Calculated properties

| formula | space group | system | functional | remark | result | measured |
|---|---|---|---|---|---|---|
| Si4CGe3 | P1, triclinic | - | LDA | - | a-axis lattice constant 3.669 Å; b 6.365 Å; lattice parameter c 6.385 Å | - |
| Li2CuS2 | Pmm2, orthorhombic | - | GGA-PBE | - | a-axis lattice constant 3.810 Å; b 3.810 Å; lattice parameter c 5.899 Å | - |
| Si3CGe2 | P3m1, trigonal | P_{Ge} center (site 2 of 2), doped with 25% phosphorus | GGA-PBEsol | - | a-axis lattice constant 3.594 Å; lattice parameter c 9.011 Å; mean dopant-site bond length (CN = 4) 2.283 Å; ΔV_atom/V_atom -3.759 % | - |
| LiAlO2 | P41212, tetragonal | Sn_{Al} center, 1 of 8 replaced | GGA-PBEsol | - | a-axis lattice constant 5.253 Å; lattice parameter c 6.327 Å; mean dopant-site bond length (CN = 4) 2.060 Å; ΔV_atom/V_atom 4.344 % | - |
| Ti2ReB2 | P4/mbm | F substituting for B, 25% F | r²SCAN | - | a-axis lattice constant 6.030 Å; lattice parameter c 3.196 Å; average nearest-neighbor distance at the doped site 2.009 Å; ΔV_atom/V_atom 3.884 % | - |
| TiTe2 | R3m, rhombohedral | - | rev-vdW-DF2 | - | a-axis lattice constant 3.741 Å; lattice parameter c 20.07 Å; density ρ 6.206 g cm⁻³; mean NN distance 2.787 Å; average interlayer spacing 6.689 Å | TiTe2 (P-3m1): density 6.28 g/cm³ |
| Na2SnSe3 | P-1, triclinic | - | GGA-PBEsol | - | a-axis lattice constant 6.015 Å; b 6.933 Å; lattice parameter c 8.317 Å; density ρ 4.215 g cm⁻³; mean NN distance 2.654 Å; average nearest-neighbor distance around Sn (CN = 4) 2.565 Å | Na2SnSe3 (orthorhombic): density 3.86 g/cm³ (single crystal, calculated from X-ray cell) |
| thorium digermanide | Cmmm, no. 65 | barium replacing thorium, with 25% barium | r²SCAN | - | a-axis lattice constant 4.045 Å; b 17.51 Å; lattice parameter c 4.233 Å; mean dopant-site bond length (CN = 10) 3.359 Å; ΔV_atom/V_atom 6.327 % | - |
| TaMoS4 | P-6m2 | Cl substituting for S (next to 3 Mo), 25% Cl | PBE+D3(BJ) | - | a-axis lattice constant 3.229 Å; lattice parameter c 12.12 Å; mean dopant-site bond length (CN = 3) 2.551 Å; ΔV_atom/V_atom 1.126 % | - |
| Zr3Ag3Sn2 | P4mm | - | LDA | - | a-axis lattice constant 4.425 Å; lattice parameter c 7.889 Å | - |
| Ti3CN2 | P-3m1, trigonal | - | GGA-PBE | - | a-axis lattice constant 3.023 Å; lattice parameter c 7.409 Å; density ρ 5.199 g cm⁻³; mean NN distance 2.127 Å; closest atom–atom distance 2.122 Å | - |
| HfSiC2 | P3m1, trigonal | Nb_{Hf} center (site 3 of 3), 1 of 12 replaced | GGA-PBEsol | - | a-axis lattice constant 3.288 Å; lattice parameter c 16.50 Å; mean dopant-site bond length (CN = 4) 2.038 Å; ΔV_atom/V_atom -0.484 % | - |
| Au2Pb | C2/m | Cu substituting for Au (6-fold site), under +2.4% of biaxial strain in the (110) plane, 1 in 24 | GGA-PBEsol | doubtful: the cells may differ in a second way, such as a distortion that only some of them made, so their differences needn't come from the stated change | a-axis lattice constant 9.820 Å; lattice parameter c 5.417 Å; mean dopant-site bond length (CN = 6) 2.642 Å; ΔV_atom/V_atom -1.054 % | - |
| WSSe | R3m, rhombohedral | - | PBE+D3(BJ) | - | a-axis lattice constant 3.218 Å; lattice parameter c 18.60 Å; density ρ 8.806 g cm⁻³; mean NN distance 2.452 Å; average interlayer spacing 6.199 Å | - |
| GaP | R-3m, rhombohedral | - | r²SCAN | - | a-axis lattice constant 3.841 Å; lattice parameter c 19.11 Å | - |
| ordered Hf0.5Ti0.5Si2 | Amm2, orthorhombic | - | GGA-PBE | - | a-axis lattice constant 3.621 Å; b 3.619 Å; lattice parameter c 14.16 Å; density ρ 6.063 g cm⁻³; mean NN distance 2.542 Å; closest atom–atom distance 2.413 Å | - |
| ScV2N2Br | P-6m2 | P substituting for Br, 1 in 4 | GGA-PBE | - | a-axis lattice constant 3.107 Å; lattice parameter c 9.327 Å; mean dopant-site bond length (CN = 2) 2.283 Å; ΔV_atom/V_atom -1.568 % | - |
| TaNb3C3 | R3m | under +1.5% of biaxial strain in the (0001) plane (on the ordered crystal's own axes) | GGA-PBE | - | a-axis lattice constant 3.187 Å; lattice parameter c 30.45 Å | - |
| BaYCu2O5 | P4/mmm, tetragonal | Co_{Cu} center, 1 of 8 replaced | GGA-PBE | - | a-axis lattice constant 3.889 Å; lattice parameter c 7.584 Å; mean dopant-site bond length (CN = 5) 1.866 Å; ΔV_atom/V_atom 0.140 % | - |
| Mg3B2S6 | Pnnm | Sb substituting for Mg (site 2 of 2), 8.33% Sb | GGA-PBE | - | a-axis lattice constant 5.718 Å; b 6.840 Å; lattice parameter c 10.60 Å; mean dopant-site bond length (CN = 6) 2.736 Å; ΔV_atom/V_atom 1.373 % | - |
| Cr3TaCN3 | P3m1 | P substituting for C, 1 in 4 | GGA-PBEsol | - | a-axis lattice constant 2.794 Å; lattice parameter c 10.66 Å; mean dopant-site bond length (CN = 6) 2.288 Å; ΔV_atom/V_atom 3.211 % | - |
| InSc3Al2N6 | P3m1 | Pb substituting for Sc (site 2 of 3), 1 in 9 | GGA-PBE | - | a-axis lattice constant 3.416 Å; lattice parameter c 16.38 Å; mean dopant-site bond length (CN = 4) 2.317 Å; ΔV_atom/V_atom 2.316 % | - |
| Zn6Se3TeS2 | P2, monoclinic | N_{Se} center (site 1 of 2), 1 of 6 replaced | r²SCAN | - | a-axis lattice constant 6.843 Å; b 3.798 Å; lattice parameter c 8.955 Å; mean dopant-site bond length (CN = 4) 1.984 Å; ΔV_atom/V_atom -5.295 % | - |
| BiSbSe2Te | R3m, rhombohedral | - | PBE+D3(BJ) | - | a-axis lattice constant 4.170 Å; lattice parameter c 28.68 Å; density ρ 7.106 g cm⁻³; mean NN distance 2.907 Å; average interlayer spacing 9.562 Å | a = 4.16, c = 29.41 Å (powder XRD of crushed crystals) |